formula; space group; method; volume per atom [Å³/atom]; measured
HgMg; Pm-3m; r²SCAN; 20.4; volume 20.35 Å³/atom (diffraction)